Simulation summary

Compound & Symmetry & Case & experiment & Functional & Remark & Result \\
\hline
magnesiochromite (Cr₂MgO₄) & - & (3 1 1) face & - & r2SCAN & - & surface energy 2.0 J/m² \\
tetragonal TiThO₄ & #88 & (1 1 2) face & - & r2SCAN & - & surface energy 1.2 J/m² \\
InAlN2 & Pna21 & - & - & r2SCAN & - & electronic permittivity 5.49; lowest optical vibration at Γ 110 cm⁻¹; highest vibration at Γ, with the longitudinal shift 801 cm⁻¹; mean frequency of the polar vibrations 426 cm⁻¹ \\
orthorhombic Cs₃O₄ & #43 & - & - & r2SCAN+rVV10 & the magnetic order is undecided & net magnetic moment 0.1 μB per atom \\
beta-SnB₄O₇ & - & (1 1 0) face & - & r2SCAN & - & surface energy 0.7 J/m² \\
Nb6Zn7 & R-3m & - & - & r2SCAN & - & volume 15 Å³ per atom \\
orthorhombic perovskite CeBaO₃ & #62 & - & band gap 4.1 eV (optical absorption) & HSE06 & - & computed band gap 4.2 eV \\
triclinic Ga₂BaSiS₆ & #1 & - & - & r2SCANh & without LO-TO splitting & highest zone-center phonon frequency 547 cm⁻¹ \\
rhombohedral WIn₆O₁₂ & #148 & - & - & r2SCAN & - & lattice thermal conductivity along a at 300 K by the Boltzmann equation in r2SCAN 3.23 W/(m K); lattice thermal conductivity along b at 300 K by the Boltzmann equation in r2SCAN 3.23 W/(m K); lattice thermal conductivity along c at 300 K by the Boltzmann equation in r2SCAN 4.07 W/(m K); free path beyond which half of the heat is carried at 300 K by the Boltzmann equation in r2SCAN 37.0 nm; mean lattice thermal conductivity with one isotope of each element at 300 K by the Boltzmann equation in r2SCAN 3.51 W/(m K); share of the heat-carrying phonons' scattering that is by four-phonon collisions at 300 K by the Boltzmann equation in r2SCAN 6.9 % \\
orthorhombic In₂Ba₅Sb₆ & #55 & - & - & r2SCAN+rVV10 & - & formation energy -1.1 eV per atom \\
CsCl-type PtSc & - & gap: HSE06, wavelength: 193, period: 100, width: 30, height: 150 & - & Meep, on r2SCAN & - & wire-grid extinction ratio at 193 nm 20.4 dB; wire-grid transmittance at 193 nm 35 % \\
orthorhombic ZnCu₂SiSe₄ & #31 & - & - & r2SCANh & - & formation energy -0.5 eV per atom \\
Ta3S4 & P63/m & - & - & r2SCAN+rVV10 & - & bulk modulus 107 GPa \\
hexagonal GaZrCu₂ & #194 & - & - & r2SCAN & - & formation energy -0.4 eV per atom \\
hexagonal Rh₆ScP₄ & #174 & - & - & r2SCAN & - & computed band gap 0.0 eV \\
PbAs2O6 & P-31m & - & - & r2SCAN & - & shear modulus 62 GPa; Young's modulus 160 GPa \\